When As substituting for S (site 2 of 4) in NbW<sub>3</sub>S<sub>4</sub>Te<sub>4</sub> (No. 6) (1 out of 8) is calculated with r2SCAN+D3(BJ), the DOS within ~0.4 eV of E<sub>F</sub> is 0.414 states/eV per atom.

When the lanthanum iron copper oxide LaFe<sub>4</sub>Cu<sub>3</sub>O<sub>12</sub> (No. 204) is calculated with DFT (LDA), the DOS within ~0.4 eV of E<sub>F</sub> is 0.463 states/eV per atom, the spin polarization P close to the Fermi level is -28.79 % and the largest atomic spin magnetic moment is 2.932 Bohr magnetons. As measured, it has an ordered moment of 4 μB (for Fe, 50 K, neutron powder diffraction).

We ran DFT (LDA) on Au substituting for Co in L12 TaCo<sub>3</sub> (No. 221) (1 out of 24) and found that its DOS within ~0.4 eV of E<sub>F</sub> is 1.088 states/eV per atom.

We ran HSE03 on the yttrium cobalt antimonide YCoSb<sub>2</sub> (No. 129) and found that its DOS within ~0.4 eV of E<sub>F</sub> is 0.412 states/eV per atom, its spin polarization P close to the Fermi level is -39.78 % and its largest atomic spin magnetic moment is 1.743 Bohr magnetons.

When the neutral Sc vacancy (next to 4 Hf, 4 Mg and 4 Sc) in intermetallic Mg<sub>3</sub>Sc<sub>4</sub>Hf (No. 123) (32-atom host supercell) is calculated with r2SCAN+D3(BJ)-ATM, the DOS within ~0.4 eV of E<sub>F</sub> is 0.999 states/eV per atom.

We ran DFT-PBEsol on the neutral Zr vacancy (site 2 of 2) in zirconium zinc nitride Zr<sub>8</sub>ZnN<sub>4</sub> (No. 2) (26-atom host supercell) (remark: doubtful: it relaxed to a cell whose proportions differ from the given one's by over 8%) and found that its DOS within ~0.4 eV of E<sub>F</sub> is 0.629 states/eV per atom.

We ran DFT-PBEsol on Y<sub>8</sub>Bi<sub>2</sub>Te<sub>3</sub>S<sub>3</sub> (No. 12) and found that its DOS within ~0.4 eV of E<sub>F</sub> is 0.405 states/eV per atom and its enthalpy of mixing ΔH<sub>mix</sub> from the Cmmm end members Y<sub>4</sub>BiTe<sub>3</sub> and Y<sub>4</sub>BiS<sub>3</sub> is 67.92 meV per atom.

When the neutral Sr vacancy in Sr<sub>2</sub>Pd<sub>6</sub>BSi (No. 12) (30-atom host supercell) is calculated with DFT (r2SCAN), the DOS within ~0.4 eV of E<sub>F</sub> is 0.373 states/eV per atom.